TiHfZrNbO8 in Pmmm | rSCAN (remark: doubtful: it includes the strain energy of another functional's geometry) | enthalpy of formation -3.42 eV atom⁻¹
ZnV2O6 in C2, no. 5 | PBE | computed largest eigenvalue gap in the neighborhood of the Fermi level 2.486 eV | computed E_gap (HOMO-LUMO) 2.486 eV; vs experimental value: ZnV2O6 (C2/m): band gap = 2.09 eV (powder, diffuse reflectance)